Calculated properties

Task: estimate the SevenNet-l3i5 (machine-learned potential) result for shcherbinaite (vanadium pentoxide) (at 5 GPa).
Answer: average volume per atom 12 Å3/atom
Experiment gives V2O5 (Pmmn) at ambient pressure a volume of 12.91 Å³/atom (diffraction).

Q: What does LAK give for L11 NiCu (remark: doubtful)?
A: The density of states within about 0.2 eV of the Fermi energy is 0.841 states/eV per atom.

Q: What does HSE06@PBE give for ordered SnS<sub>1.5</sub>Se<sub>0.5</sub> (Pmc2<sub>1</sub>, #26) (-1% [010] uniaxial strain)?
A: The calculated band gap E<sub>g</sub> is 1.5 eV.

Task: estimate the PBE+U result for La<sub>4</sub>Ti<sub>2</sub>VO<sub>12</sub> (P-1, #2).
Answer: average volume per atom 13 Å3/atom

Q: What does GGA-PBE give for KScHf<sub>2</sub>O<sub>6</sub> (Amm2, #38)?
A: The formation energy per atom is -3.1 eV atom⁻¹.

Task: estimate the rSCAN result for hcp iron (under uniaxial strain of +3% in the [11-20] direction, other dimensions fixed) (remark: doubtful).
Answer: density of states within about 0.2 eV of the Fermi energy 1.251 states/eV per atom and mean magnitude of the group velocity on the Fermi surface 3.572 10⁵ m/s

Task: estimate the PBE+D3(BJ) result for 1T'-tantalum ditelluride.
Answer: formation energy per atom -0.4 eV atom⁻¹

Task: estimate the PET-OMat-S (machine-learned potential) result for β-iron monoboride (Pnma, #62) (-1.5% isotropic strain within the (001) plane).
Answer: average volume per atom 8 Å3/atom
Experiment gives unstrained FeB (Pnma) a volume of 8.23 Å³/atom (300 K, diffraction).

Task: estimate the r2SCAN+rVV10 result for Ni<sub>2</sub>OSBr<sub>2</sub> (Pmm2, #25).
Answer: net magnetization 0.3 μB per atom

Task: estimate the SCAN result for FeCoZnSi (F-43m, #216) (at 9 GPa).
Answer: average volume per atom 11 Å3/atom

Task: estimate the PW91 result for a sheet of MgCdCl4.
Answer: ionization potential 8.0 eV

Q: What does GGA-PBEsol give for alpha-quartz-type iron phosphate (remark: not the ground state)?
A: The maximum atom-resolved spin moment is 3.915 Bohr magnetons.
When FePO4 (Pnma) is measured, the ordered moment is 4.15 μB (for Fe, at 2 K, by neutron diffraction, on a powder).